First-principles data

DFT-r2SCAN gives tetragonal ordered Hf0.5Zr0.5C (space group P4/mmm, no. 123) a V/N of 12.8 Å³ per atom. DFT-PBEsol predicts that antifluorite Li2S (space group Fm-3m, no. 225) (+1.5% shear strain between [110] and [001]) (remark: without LO-TO splitting) has a highest phonon wavenumber at q = 0 (without LO–TO splitting) of 387 cm-1. As measured, unstrained Li2S (Fm-3m) has a highest zone-centre phonon of 373 cm⁻¹ (powder, Raman spectroscopy).